Calculated properties

r2SCAN gives MnPt2Co3 in C2/m, no. 12 a density of electronic states g(E) within roughly 0.2 eV on either side of the Fermi level of 0.696 states/eV per atom, a spin polarization near the Fermi level of -55.12 % and a maximum local spin moment of 3.813 μ_B.
PBEsol predicts that Y2HfN2S2 in I4/mmm (on the lattice of La2HfN2S2) has a calculated Eg of 0.73 eV.
PBEsol gives RbCrTeO6 in P312, no. 149 (at a pressure of 5 GPa) a volume per atom of 14.2 Å³/atom.
GW (G₀W₀@r²SCAN) predicts that LaVS4 in I4_1/a, no. 88 has a calculated Eg of 1.90 eV.
WC predicts that CoCu in P3m1 (at 2 GPa) has a calculated Eg of 0.00 eV.
MACE-MPA-0 (machine-learned potential) predicts that AgCu in R-3m, no. 166 (-0.75% [0001] uniaxial strain) has a volume per atom of 15.2 Å³/atom.
PET-OMAD-S (machine-learned potential) predicts that V3Ge in Cmcm, no. 63 has a Voigt–Reuss–Hill shear modulus of 84.42 GPa, a VRH-averaged elastic modulus E of 218.9 GPa, a Poisson's ratio from the Hill-averaged bulk and shear moduli of 0.297, a longitudinal acoustic velocity (polycrystalline average) of 6.390 km s⁻¹, an isotropic aggregate VS of 3.436 km s⁻¹ and a θD from the mean sound velocity of 484.6 K. As measured, V3Ge (Pm-3n) has a Debye temperature of 487 K (single crystal, from elastic constants, ultrasonic pulse).
r2SCAN predicts that CdHgZn2S4 in I-42m, no. 121 (-2% [001] uniaxial strain) has a volume per atom of 22.4 Å³/atom.
r2SCAN gives Pt4Ni5 in I4/mmm (+1.6% biaxial strain in the (001) plane) a net magnetization of 0.62 μB per atom.
HSE06 gives IrCo in Pm-3m, no. 221 (remark: not the ground state) a formation energy per atom of -0.17 eV per atom.
r²SCAN+D3(BJ)-ATM gives C7H3F2N in P2_1/m, no. 11 (at a pressure of 3 GPa) (remark: doubtful) a directionally averaged hole effective mass (harmonic mean) of 2.381 m_e.
r2SCAN predicts that LaFe2Ge in P6_3/mmc, no. 194 has a C13 of 38.32 GPa, a C33 of 106.5 GPa, a C44 of 19.74 GPa, a maximum local spin moment of 2.568 μ_B, a Poisson's ratio from the Hill-averaged bulk and shear moduli of 0.303 and a longitudinal acoustic velocity (polycrystalline average) of 4.367 km s⁻¹.
MACE-MPA-0 (machine-learned potential) predicts that Y2PN2 in I4/mmm, no. 139 has a formation energy per atom of -0.61 eV per atom.
r2SCAN gives scheelite-type CaMoO4 in I41/a (-0.8% biaxial strain in the (100) plane) a conduction-band effective mass of 2.76 m_e.
r2SCAN predicts that SrCa3Cu4 in P3m1 (-2% uniaxial strain along [1-100]) has a strain averaged over the two transverse directions of 0.627 %.
AM05 predicts that NbV4Rh5 in P4/mmm, no. 123 (+2.4% [100] uniaxial strain) has a calculated Eg of 0.00 eV.